r²SCAN gives rhombohedral LaIr<sub>3</sub> (R-3m) (+2% uniaxial deformation along [1-100]) a lattice constant c of 26.53 Å and a mass per unit volume of 15.89 g cm⁻³. As measured, unstrained LaIr3 (rhombohedral PuNi3 type, R-3m) has a = 5.32, c = 26.34 Å (hexagonal setting, diffraction).
GGA-PBEsol predicts that MnP-type NiSi (Pnma) (+2% biaxial strain in the (001) plane) has a near-Fermi-level density of states (DOS, window half-width ≈ 0.2 eV) of 0.262 states/eV per atom, a ΔE vs. the undeformed cell of 9.422 meV per atom and a mean in-plane stress (negative in compression) of 5.659 GPa.